Simulation summary

| compound | symmetry | system | method | remark | result | expt. |
|---|---|---|---|---|---|---|
| BiTeBr | P63mc | on the lattice of BiTeCl | LDA | - | calculated Eg (direct) 0.899 eV | unstrained BiTeBr (P3m1): smallest direct gap = 0.5 eV (295 K, absorption edge) |
| Hf2TiC3 | P-3m1 | - | PET-OMAD-S (machine-learned potential) | without LO-TO splitting | highest phonon wavenumber at q = 0 (without LO–TO splitting) 668 cm⁻¹ | - |
| Cu2InAlO4 | P-3m1 | - | SevenNet-0 (machine-learned potential) | - | average volume per atom 12.2 Å3/atom | - |
| Mn2CO | P-6m2 | - | PBE | - | avg. Fermi velocity vF 2.312 10⁵ m/s; maximum local spin moment 2.949 μ_B | - |
| Zn2SiGeP4 | Pc | - | MACE-MPA-0 (machine-learned potential) | - | average volume per atom 20.1 Å3/atom | - |
| ZrO2 | Pbcn | - | PBEsol | doubtful: it relaxed to a cell whose proportions differ from the given one's by over 8% | hole conductivity effective mass (directional harmonic mean) 1.484 m_e | - |
| t-hafnia | - | -1% uniaxial strain along [001] | PBE | - | calculated Eg (direct) 4.702 eV | unstrained HfO2 (monoclinic, P21/c): smallest direct gap = 5.61 eV (powder, 300 K, diffuse reflectance) |
| La2ScAlS6 | P4/mmm | - | HSE06 | - | calculated band gap 1.67 eV | - |
| Mo4Se4TeS3 | Cm | +2% uniaxial strain along [100] | PBE+D3(BJ) | - | lattice parameter along the a axis 26.62 Å; b lattice parameter 3.253 Å; lattice parameter c 5.618 Å; ρ 6.468 g cm⁻³; average nearest-neighbour interatomic distance 2.489 Å; d_min(Se–first shell) 2.519 Å | - |
| wurtzite indium antimonide | - | - | PBE | - | average volume per atom 36.2 Å3/atom | InSb (F-43m): volume = 33.98 Å³/atom (diffraction) |
| CaTiO2Te | P3m1 | - | SevenNet-0 (machine-learned potential) | - | lowest q = 0 optical phonon frequency ν_opt (minus sign if imaginary) -62.71 cm⁻¹ | - |
| HfSSe | P3m1 | - | LDA | - | average volume per atom 21.9 Å3/atom | - |
| Cu4AgCl5 | Immm | - | PET-OMat-S (machine-learned potential) | - | average volume per atom 18.0 Å3/atom | - |
| TiNbVN3 | P3m1 | - | CHGNet 0.3.0 (machine-learned potential) | - | average volume per atom 9.9 Å3/atom | - |
| Ge3Si3N8 | P-6 | +1% biaxial strain in the (0001) plane | HSE06@PBE | - | calculated Eg (direct) 4.263 eV | - |
| rhombohedral molybdenum disulphide | - | +1.2% uniaxial strain along [11-20] | PET-OMat-S+D3(BJ) (machine-learned potential) | - | lowest q = 0 optical phonon frequency ν_opt (minus sign if imaginary) 281.9 cm⁻¹ | - |
| Fe2CoPd2Ni3 | C2/m | - | rev-vdW-DF2 | - | calculated band gap 0.00 eV | - |
| NaLaZr2O6 | P4/mmm | - | PBE | - | calculated band gap 3.17 eV | - |
| In3P2As | Cc | +1% uniaxial strain along [001] | PBE0@PBE | - | calculated band gap 1.54 eV | - |
| AlZr | P-6m2 | - | PET-MAD-S 1.6 (machine-learned potential) | without LO-TO splitting | highest phonon wavenumber at q = 0 (without LO–TO splitting) 329 cm⁻¹ | - |
| β-diniobium nitride | - | -3.6% biaxial strain in the (0001) plane | revTPSS | doubtful: the k-mesh, or the interpolation on it, may be too coarse | electronic DOS in a window of about ±0.2 eV centered on the Fermi energy 0.365 states/eV per atom | - |
| MgZn2S2Se | P3m1 | - | PBEsol | - | lowest q = 0 optical phonon frequency ν_opt (minus sign if imaginary) 56.04 cm⁻¹; relative permittivity εr (electronic contribution, averaged over directions) 5.731; mean long-wavelength refractive index 2.394 | - |
| InGaP2 | P3m1 | -1.6% biaxial strain in the (0001) plane | GFN1-xTB (tight binding) | - | strain energy per atom 5.661 meV atom⁻¹; average in-plane stress (σxx + σyy)/2 (tensile > 0) -2.401 GPa | - |
| InScO3 | P3m1 | -1.2% biaxial strain in the (11-20) plane | r²SCAN | - | average volume per atom 11.7 Å3/atom | - |